First-principles data

Crystal; Symmetry; Functional; Calculated VBM–CBM gap [eV]; experiment
AlTiO3F; P4_2/m; HSE06; 3.93; -
Hf2ZnGa3; Cmmm; r²SCAN; 0.00; -
pyrochlore-type tungsten trioxide; -; HSE06; 3.90; WO3 (P21/c): band gap = 2.6 eV (n-type)
La9Gd3OCl34; Pm; r²SCAN; 3.41; -
silicon dichloride; Pnma; HSE06; 2.77; -
CsRbSnTeS2; C2/m; r²SCAN+rVV10; 1.23; -
CuMg2AlSe4; I-42m; GGA-PBEsol; 1.37; -
Mg8Zn3GaSe12; Cm; HSEsol; 1.16; -
AlTi15O32; I-4m2; r²SCAN+U; 0.07; -
barium metaniobate; P-31m; HSE06; 4.94; BaNb2O6 (C2221): band gap = 3.84 eV (powder, diffuse reflectance)
Sr3PtHf2O9; P2_1/c; HSE06; 3.73; -
Zn4Fe2O7; P21/m; r²SCAN+U; 2.06; -